| compound | space group | system | method | remark | computed electronic band gap [eV] | measured |
|---|---|---|---|---|---|---|
| perovskite erbium orthoferrite | - | - | PBE0 | 4f levels left out | 4.42 | ErFeO3 (Pnma): band gap = 2.1 eV (nanostructure) |
| rhombohedral perovskite cesium germanium trichloride | - | - | HSE06 | - | 3.13 | - |
| orthorhombic zinc monoantimonide | - | with r2SCAN cell and atomic positions | QSGW with the vertex | - | 0.61 | band gap = 0.56 eV (orthorhombic, 0 K) |
| K2Sn2S5 | C2/c | on the r2SCAN+rVV10 structure | evGW0 | - | 2.97 | band gap = 2.36 eV (monoclinic) |
| Pb2MnO4 | P-421c | on the r2SCAN+U structure | HSE06 | - | 2.47 | - |
| CABB (Cs2AgBiBr6) | #225 | cell and ions relaxed in r2SCAN+rVV10 | G₀W₀@HSE06 | - | 2.85 | band gap = 1.95 eV (double perovskite, diffuse reflectance) |
| cubic CsPbCl3 | Pm-3m | on the r2SCAN+rVV10 structure | an optimally tuned hybrid with spin-orbit coupling | - | 2.35 | - |
| Li2In2SiS6 | #9 | with r2SCAN cell and atomic positions | G₀W₀@r2SCAN | - | 3.92 | band gap = 3.61 eV (powder) |